With DFT-PBE, we obtain for CuAg<sub>2</sub>TaS<sub>2</sub>Te<sub>2</sub> (space group No. 35) (remark: doubtful) an effective mass of electrons of 1.18 m₀.
With DFT-PBE, we obtain for HfWC (space group No. 156) an elastic stiffness c13 of 133.9 GPa, an elastic stiffness c33 of 457.0 GPa, an elastic stiffness c44 of 110.2 GPa, a Poisson's ratio (Hill) of 0.286, a longitudinal sound speed in the polycrystalline material of 5.193 km/s and a transverse acoustic velocity v<sub>T</sub> in polycrystalline form of 2.844 km/s.
With DFT-PBEsol, we obtain for a (100) slab of MnP-type NiGe (8.0 Å thin film) an E<sub>vac</sub> − E<sub>F</sub> of 4.71 eV.
Calculations on BiSbSe<sub>2</sub>Te (space group No. 160) with RPBE+D3 yield an effective mass of electrons of 0.13 m₀.
Calculations on the (11-20) surface of SrBiSbO6 (space group P312) (5.4 Å film) with PBE+D3(BJ) yield an ionisation energy of 6.42 eV.
Calculations on a two-dimensional (2D) nanosheet of MoReS<sub>4</sub> (space group No. 6) (2-layer) with r2SCAN+rVV10 yield an E<sub>vac</sub> − E<sub>F</sub> of 4.58 eV.
With DFT-PBE, we obtain for the (11-20) surface of Mg4SeTe3 (space group P3m1) (9.0 Å film) an average nearest-neighbor distance ⟨d<sub>NN</sub>⟩ of 2.679 Å, a z<sub>max</sub> − z<sub>min</sub> of the slab's atomic positions of 7.390 Å and a smallest interatomic separation of 2.501 Å.
Calculations on a two-dimensional (2D) nanosheet of brucite-type H<sub>2</sub>FeO<sub>2</sub> (2-layer) with LDA+U yield a largest local spin magnetic moment μ<sub>spin</sub> of 3.607 μ_B.
With SCAN, we obtain for a neutral Al vacancy in Al4AsP3 (space group P-43m) (32-atom cell) a total spin moment m<sub>s</sub> of the cell of 3 μ_B and a largest local spin magnetic moment μ<sub>spin</sub> of 0.244 μ_B.
Calculations on a (11-20) slab of Ga<sub>2</sub>AuBi<sub>3</sub> (space group No. 191) (8.2 Å thin film) with PBE+D3(BJ) (remark: doubtful) yield a DOS within ~0.2 eV of E<sub>F</sub> of 0.385 states/eV per atom.
With DFT (LDA), we obtain for a two-dimensional (2D) nanosheet of PAsO<sub>4</sub> (space group No. 62) (3-layer) an ionisation energy of 8.96 eV.
With SCAN, we obtain for the (0001) surface of dhcp Al (space group P63/mmc) (16.5 Å film) an E<sub>surf</sub> of 0.94 J/m2. When Al (Fm-3m) is measured, the mean surface energy is 0.98 J/m² (solid-vapor surface).
Calculations on a two-dimensional (2D) nanosheet of CdSiCl<sub>6</sub> (space group No. 146) (2-layer) with DFT (LDA) (remark: doubtful) yield an ionisation energy of 7.68 eV.
Calculations on the (100) surface of K2MgCl4 (space group I4/mmm) (7.4 Å film) with HSE06@PBE yield a computed band gap of 5.54 eV.
With r2SCAN+rVV10, we obtain for GaAl5P3Sb3 (space group P1) a computed largest spacing between adjacent energy levels near the Fermi level of 0.293 eV and a computed highest occupied to lowest unoccupied eigenvalue gap of 0.293 eV.
Calculations on a neutral Co vacancy defect in Co<sub>4</sub>Al<sub>3</sub>Fe (space group No. 229) (32-atom supercell) with DFT-PBE yield a total spin moment m<sub>s</sub> of the cell of 17.09 μ_B and a largest local spin magnetic moment μ<sub>spin</sub> of 2.650 μ_B.
Calculations on a (110) slab of ZrTaSi<sub>4</sub> (space group No. 22) (6.4 Å thin film) with PET-OMat-S (machine-learned potential) yield an E<sub>surf</sub> of 2.10 J/m2.
Calculations on a two-dimensional (2D) nanosheet of 2H-WS<sub>2</sub> (space group No. 194) (2-layer) with PBE0@PBE yield an ionisation energy of 5.95 eV. Experiment gives WS2 (R3m) an ionisation energy of 5.74 eV (film, 1 layer).
With DFT-r2SCAN, we obtain for a (11-20) slab of SnSi<sub>5</sub> (space group No. 156) (6.0 Å layer with hydrogen surface passivation) an ionisation energy of 4.98 eV.
With DFT-r2SCAN, we obtain for a (100) slab of NiFe (space group No. 5) (4.0 Å thin film) a computed band gap of 0.00 eV.
With DFT (LDA), we obtain for substitutional I on the S site (next to 3 Mo) in TiMoS<sub>4</sub> (space group No. 187) (1 of 16 replaced) (remark: doubtful) a DOS within ~0.4 eV of E<sub>F</sub> of 0.247 states/eV per atom.
Calculations on a (100) slab of ordered Zr<sub>0.5</sub>Ti<sub>0.5</sub>Si (space group No. 31) (7.5 Å thin film) with PW91 yield an E<sub>vac</sub> − E<sub>F</sub> of 3.47 eV.
Calculations on high-pressure rhombohedral KO<sub>3</sub>Cl with DFT-r2SCAN yield a static relative permittivity of 5.3. Experimentally, KO3Cl (P21/m) has a static permittivity of 5.1 (298 K, at 60 MHz).
Calculations on YScN<sub>2</sub> (space group No. 123) with WC (remark: doubtful: it includes the strain energy of another functional's geometry) yield a heat of formation of -2.14 eV atom⁻¹.
With PBE+D3(BJ), we obtain for a two-dimensional (2D) nanosheet of 3R-MoSe<sub>2</sub> (2-layer) an effective mass of electrons of 0.69 m₀.
With DFT-PBEsol, we obtain for a (010) slab of SnS (space group No. 62) (6.0 Å thin film) an ionisation energy of 4.94 eV. Measurements on SnS (Pnma) find an ionisation energy of 4.71 eV (single crystal, 300 K, XPS).
With PET-OMAD-S (machine-learned potential), we obtain for a (11-20) slab of TaMoN<sub>2</sub> (space group No. 156) (7.7 Å thin film) an E<sub>surf</sub> of 1.37 J/m2.
With DFT-r2SCAN, we obtain for ordered AlAs<sub>0.75</sub>P<sub>0.25</sub> (space group No. 215) a volume of 22.2 Å3/atom.
Calculations on AlIn2GaO6 (space group R3) with MS2 (remark: doubtful) yield a harmonic average of the effective mass of holes over crystal directions of 1.809 m₀.
Calculations on Ti<sub>2</sub>CO<sub>2</sub> (space group No. 119) with GLLB-SC yield an effective mass of electrons of 0.74 m₀.
With PBE0@PBE, we obtain for a two-dimensional (2D) nanosheet of ordered Hf<sub>0.75</sub>Zr<sub>0.25</sub>Se<sub>2</sub> (space group No. 12) (2-layer) an ionisation energy of 6.35 eV.
With DFT (LDA), we obtain for Sr3Ca2O5 (space group C2/m) a computed smallest valence-to-conduction band gap at the same k-point of 3.304 eV.